1. Na$_2$PtH$_6$ (space group Fm-3m): r²SCAN strongest IR peak position 1813 cm⁻¹, integrated molar absorption coefficient of the strongest IR band 4806 km/mol, sum of IR intensities 5357 km/mol, highest polar LO phonon frequency 1886 cm⁻¹
2. wurtzite-derived Mg2SbN3 (space group Cmc21): r²SCAN effective e$_{33}$ along the optimum direction 1.39 C/m2, maximum longitudinal piezoelectric coefficient d$_{33}$* 10.9 pC/N, max. shear d coefficient 12.9 pC/N, magnitude of the hydrostatic piezoelectric coefficient d$_h$ 1.6 pC/N, longitudinal g$_{max}$ 97.1 mV m/N, largest squared electromechanical coupling coefficient for thickness vibration 9.7 %
3. LaMoO4 (space group Cmcm), at 300 K: r2SCAN+U κ$_L$ along a in a single 100 nm grain 6.2 W/mK, single-grain lattice thermal conductivity κ$_l$ (b axis, 100 nm grain) 1.9 W/mK, phonon thermal conductivity in the c direction inside one 100 nm grain 2.8 W/mK
4. Gd2S3-type Y2O3 (space group Pnma), at 300 K: r²SCAN lattice thermal conductivity 3.5 W/mK, isotopically pure lattice thermal conductivity 3.5 W/mK, phonon thermal conductivity for a grain size of 100 nm 3.0 W/mK, phonon thermal diffusivity D$_{ph}$ 1.3 mm²/s, heat capacity at constant volume (C$_v$) 2.64 MJ/(m³ K), heat-capacity-weighted anharmonic phonon linewidth as a percentage of frequency 3.5; vs experimental value: Y2O3 (Ia-3): thermal conductivity 12.72 W/(m K) (300 K)
5. SbS (space group P-3m1): HSE06 + SOC 300 K conductivity-to-relaxation-time ratio (undoped) 2.7 ×10¹⁸ per Ω m s, 600 K conductivity-to-relaxation-time ratio (undoped) 5.6 ×10¹⁸ per Ω m s, 900 K conductivity-to-relaxation-time ratio (undoped) 7.5 ×10¹⁸ per Ω m s
6. K$_2$Sn(NH$_2$)$_6$ (space group R-3): r²SCAN electron Fröhlich parameter α$_e$ 2.24, stabilisation energy of the electron polaron 100 meV, m*$_{pol}$ (electron) 0.70 m_e, Fröhlich α (holes) 8.15, effective LO phonon energy ħω_LO 43 meV
7. Hf2S (space group P63/mmc), S 2p core level, reference: 2H-TaS2, in space group 194: r²SCAN core-level binding energy referenced to the Fermi level 163.18 eV, core-level binding energy shift 2.37 eV, initial-state core-level shift 2.06 eV, screening contribution to ΔE$_B$ 0.31 eV
8. lithium nitridotungstate (space group P4$_2$/nmc): HSE06 electronic part of the relative permittivity (ε$_{el}$) 4.38, index of refraction (n) 2.09, birefringence Δn 0.140, reflectivity below the band gap 0.125, high-frequency polarizability α$_∞$ 13.6 Å³ per formula unit
9. Zr$_5$AgSn$_3$ (space group P6$_3$/mcm): r²SCAN single-axis rms displacement u$_{rms}$ (Zr, 298 K) 0.089 Å, single-axis rms displacement u$_{rms}$ (Ag, 298 K) 0.132 Å, single-axis rms displacement u$_{rms}$ (Sn, 298 K) 0.085 Å
10. Ca$_2$BiVO$_6$ (space group Cmc2$_1$): r²SCAN electronic part of the relative permittivity (ε$_{el}$) 3.85, vibrational part of the static dielectric constant 8.43, index of refraction (n) 1.96, birefringence Δn 0.165, reflectivity below the band gap 0.106, high-frequency polarizability α$_∞$ 17.1 Å³ per formula unit
11. Ba$_3$As$_2$P (space group P-62m): r2SCAN+rVV10 square root of the c-axis mean-square displacement (MSD) of Ba at 298 K 0.108 Å, square root of the mean-square displacement (MSD) of Ba along an axis normal to c at 298 K 0.107 Å, square root of the c-axis mean-square displacement (MSD) of As at 298 K 0.106 Å, square root of the mean-square displacement (MSD) of As along an axis normal to c at 298 K 0.116 Å, square root of the c-axis mean-square displacement (MSD) of P at 298 K 0.101 Å, square root of the mean-square displacement (MSD) of P along an axis normal to c at 298 K 0.122 Å
12. chalcopyrite CuAlSe2 (space group I-42d): r²SCAN largest phonon frequency in the Brillouin zone 388 cm⁻¹, highest longitudinal-optic mode frequency at the Brillouin zone centre 388 cm⁻¹, ⟨ω$_{ph}$⟩ 187 cm⁻¹, Debye temperature from the mean phonon frequency 359 K, largest phonon band gap 119 cm⁻¹, zero-point energy 34.8 meV atom⁻¹